DFT results

Formula & Space group & System & experimental value & Theory & Remark & Result \\
\hline
tetragonal Au$_{2}$LaSiZn & I$\bar{4}$m2 & on the lattice of LaAu2ZnAl & - & r²SCAN & - & density of states within about 0.2 eV of the Fermi level 0.430 states/eV per atom; Drude plasma energy (mean over directions) 4.527 eV; Drude plasma energy (in the basal plane) 4.894 eV; Drude plasma energy (along c) 3.686 eV; resistivity times mean free path, ρλ (mean over directions) 15.69 10⁻¹⁶ Ω m²; resistivity times mean free path, ρλ (in the basal plane) 13.19 10⁻¹⁶ Ω m² \\
trigonal Cu$_{2}$Ga$_{2}$MgSr & P$\bar{3}$m1 & - & - & r²SCAN+SOC & - & formation energy -0.33 eV/atom \\
tetragonal CaGeMg & P4/nmm & - & - & r²SCAN & doubtful & electron effective mass 0.27 m_e \\
rhombohedral AuLaO$_{2}$ & R$\bar{3}$m & +1% biaxial strain in the (0001) plane & - & MACE-MPA-0 (machine-learned potential) & without LO-TO splitting & highest zone-center phonon 587 cm-1 \\
hexagonal ordered CsAgSe$_{0.5}$Te$_{0.5}$ & P$\bar{6}$m2 & on the lattice of Rb2Ag2SeTe & - & MACE-MPA-0 (machine-learned potential) & - & lowest optical phonon at the zone centre (negative if imaginary) 37.71 cm⁻¹ \\
Ni3Al & Fm-3m & - & - & r²SCAN & without LO-TO splitting & highest zone-center phonon 336 cm-1 \\
trigonal MoSi$_{2}$Ti$_{3}$ & P$\bar{3}$m1 & - & - & PET-OMat-S (machine-learned potential) & - & volume 14.9 Å³/atom \\
orthorhombic AgCNO & Cmcm & - & optical gap = 4.0 eV (optical) & HSE06+D3 & doubtful: it relaxed to a cell whose proportions differ from the given one's by over 8% & calculated band gap 3.60 eV \\
tetragonal Al$_{3}$CoNiRu & P4mm & -1% biaxial strain in the (110) plane & - & MACE-MPA-0 (machine-learned potential) & without LO-TO splitting & highest zone-center phonon 358 cm-1 \\
orthorhombic Ga$_{2}$InPd$_{3}$Rh$_{3}$Zn$_{3}$ & Cmm2 & at 2 GPa & - & PBEsol & - & density of states within about 0.4 eV of the Fermi level 0.340 states/eV per atom \\
tetragonal MoZn$_{3}$ & P4/mmm & - & - & HSEsol+SOC & - & volume 14.2 Å³/atom \\
Ti3In & P4/mmm & - & - & PBEsol & - & formation energy -0.12 eV/atom \\
tetragonal AuGaNi$_{2}$ & P4/mmm & - & - & HSE06 & - & density of states within about 0.2 eV of the Fermi level 0.179 states/eV per atom; mean Fermi velocity 4.304 10⁵ m/s; shear modulus (Hill average) 75.10 GPa; Young's modulus (Hill average) 197.4 GPa; elastic constant C11 258.8 GPa; elastic constant C12 116.7 GPa \\
rhombohedral Al$_{3}$As$_{5}$BGa & R3m & +1.5% biaxial strain in the (0001) plane & - & DD-r²SCANH+SOC & - & calculated band gap 0.75 eV \\
monoclinic Hf$_{2}$S$_{4}$Se$_{4}$TaW & C2/m & - & - & r²SCAN+rVV10 & - & volume 21.7 Å³/atom \\
tetragonal Li$_{2}$O$_{4}$RbV & I$\bar{4}$2m & - & - & PBEsol & - & elastic Debye temperature 369.4 K \\